DFT results

Task: estimate the DFT-PBE result for Ti4PtPd3Si8 (space group Pm) (+1.2% shear strain between [010] and [001]).
Answer: computed electronic band gap 0.00 eV

Q: What does GFN1-xTB (tight binding) give for orthorhombic AlB3N4 (space group Imm2) (remark: doubtful: it relaxed to a cell whose proportions differ from the given one's by over 8%)?
A: The computed electronic band gap is 0.65 eV.

Task: estimate the HSE06@PBE result for trigonal MgZn2Te3 (space group P3m1).
Answer: computed electronic band gap 1.97 eV

Task: estimate the PBE+D3(BJ) result for monoclinic YCl3 (space group C2/m).
Answer: computed electronic band gap 4.54 eV

Q: What does HSE06@PBE give for trigonal K2SnF6 (space group P-3m1)?
A: The computed electronic band gap is 7.67 eV.

Task: estimate the DFT-PBEsol result for fluorite-type AuIn2 (+1% biaxial strain in the (001) plane, other dimensions held).
Answer: computed electronic band gap 0.00 eV
In the lab, unstrained AuIn2 (Fm-3m) shows a band gap of 0 eV (a metal, no gap).

Task: estimate the DFT-PBEsol result for rhombohedral Mn2VNbO6 (space group R3) (remark: not the ground state).
Answer: computed electronic band gap 0.00 eV

Task: estimate the GW (G0W0 from PBEsol) result for trigonal GeSi2 (space group P-3m1) (+1% biaxial strain in the (0001) plane).
Answer: computed electronic band gap 0.82 eV

Task: estimate the DFT-PBE result for monoclinic Fe3NiB4 (space group Pm) (+2.4% biaxial strain in the (010) plane, other dimensions held).
Answer: computed electronic band gap 0.00 eV

Q: What does DFT-PBEsol give for trigonal SbB2P3 (space group P3m1)?
A: The computed electronic band gap is 0.00 eV.

Task: estimate the HSE06@PBE result for alpha-Li3N (+1% uniaxial strain along [0001]).
Answer: computed electronic band gap 2.03 eV
In experiments on unstrained Li3N (P6/mmm), the band gap is 2.2 eV (300 K).

Q: What does DFT-PBE give for Ag2Cu2Al (space group R3m) (+1.6% biaxial strain in the (0001) plane)?
A: The computed electronic band gap is 0.00 eV.